DFT results

compound & symmetry & measured & functional & bulk modulus [GPa] \\
\hline
stannite-type Cu$_2$ZnSnS$_4$ & - & Cu2ZnSnS4 (ordered kesterite, I-4): bulk modulus = 74 GPa (300 K, high-pressure powder XRD) & DFT-r2SCAN & 77 \\
Ca$_6$Sn$_2$NF & No. 225 & - & DFT-r2SCAN & 50 \\
Sr2YOsO6 & P21/c & - & DFT-r2SCAN & 153 \\
Er1 Fe3 Ge2 & P6/mmm & - & DFT-r2SCAN & 126 \\
Fe6Sn2Si & P-62m & - & DFT-r2SCAN & 117 \\
CrTi7(CO3)16 & P-1 & - & DFT-r2SCAN & 39 \\
Ca$_3$Y$_4$S$_8$ & No. 12 & - & DFT-r2SCAN & 69 \\
Zn$_2$BeO$_3$ & No. 44 & - & r²SCAN+rVV10 & 171 \\
Ba$_3$In$_2$O$_5$F$_2$ & No. 139 & - & r²SCAN+rVV10 & 102 \\
RaTiO$_3$ & No. 160 & - & r²SCAN+rVV10 & 104 \\
TiWRe$_2$ & No. 225 & - & r²SCAN+rVV10 & 310 \\
CsTe$_4$Se$_2$ & No. 1 & - & r²SCAN+rVV10 & 14 \\
Hf3Te & P4/nmm & - & DFT-r2SCAN & 47 \\
Ca$_2$Nd$_2$FeNb$_3$O$_{14}$ & No. 13 & - & DFT-r2SCAN & 167 \\
PbLaCuS3 & Pnma & - & DFT-r2SCAN & 64 \\
Hf5ZrN5 & C2/m & - & DFT-r2SCAN & 247 \\
ThRhSn & No. 189 & - & DFT-r2SCAN & 129 \\
Hf$_4$ZrC$_5$ & No. 87 & - & DFT-PBEsol & 247 \\
RbAsF$_6$ & No. 148 & - & r²SCAN+rVV10 & 24 \\
Cu7Au & P4/mmm & - & r²SCAN+rVV10 & 170 \\
KScHBP$_2$O$_9$ & No. 2 & - & DFT-r2SCAN & 58 \\
CsI4 & P21/c & - & r²SCAN+rVV10 & 12 \\
HfSiSe & P4/nmm & - & DFT-r2SCAN & 51 \\
Sr5Ge2N6 & C2/c & - & DFT-r2SCAN & 82 \\